Simulation summary

Cu2HfS3 in C2/m was studied in rev-vdW-DF2 (remark: doubtful: it includes the strain energy of another functional's geometry), where its formation energy equals -1.0 eV per atom.
ordered Ga0.5In0.5Se in R3m, rhombohedral was studied in r2SCAN (remark: doubtful), where its cell parameter along the c axis equals 21.76 Å and its Ga-site bond length averaged over the 6 nearest neighbours equals 3.088 Å.
CaPtSi3 (calcium platinum silicide) in I4mm, tetragonal was studied in r²SCAN+SOC, where its mean density of states in a window of roughly ±0.2 eV centred on EF equals 0.256 states/eV per atom.
ZrMgSi (zirconium magnesium silicide) in P-6m2, hexagonal was studied in r2SCAN, where its mean density of states in a window of roughly ±0.2 eV centred on EF equals 0.271 states/eV per atom, its mean carrier speed at the Fermi energy equals 4.386 10⁵ m/s, its orientationally averaged unscreened plasma frequency equals 2.900 eV, its free-carrier plasma energy in the ab plane equals 2.446 eV, its unscreened plasma frequency along c equals 3.641 eV and its ρ0λ averaged over transport directions equals 30.54 10⁻¹⁶ Ω m².
A15 AuTa3 in Pm-3n, cubic was studied in SCAN, where its V/N equals 17 Å^3/atom. As measured, it has a volume of 17.78 Å³/atom (diffraction).
Within MACE-MPA-0 (machine-learned potential), ordered TaGe0.5Si1.5 in C2, monoclinic is found to have a formation energy of -0.4 eV per atom.
Within PET-OMat-S (machine-learned potential), the Nb-V compound NbV5 in C2/m, monoclinic is found to have a V/N of 14 Å^3/atom.
Within r²SCAN+D3(BJ), CO2 in Pnma, orthorhombic (at 1 GPa) (remark: without LO-TO splitting) is found to have a highest Γ-point phonon frequency of 2422 1/cm. In experiments on CO2 (alpha-CO2 (cubic), Pa-3), the highest zone-centre phonon is 2344 cm⁻¹ (film, 65 K, infrared transmission spectroscopy).
Bi2KMg4Sb in P4/mmm, tetragonal was studied in HLE17, where its reciprocal of the direction-averaged inverse hole effective mass equals 0.465 m_0.
Within PBEsol, Hg3S3SeZn in Pm, monoclinic is found to have a V/N of 24 Å^3/atom.
B2GaP2Sb in P3m1, trigonal was studied in PET-MAD-S 1.6 (machine-learned potential), where its B0 equals 108 GPa.
Within HSE12s, PSe2TiZr in P2/m, monoclinic (remark: doubtful: it includes the strain energy of another functional's geometry) is found to have an energy of mixing ΔE_mix (reference states: Ti2PSe2 and Zr2PSe2, both in space group R-3m) of 32.17 meV atom⁻¹.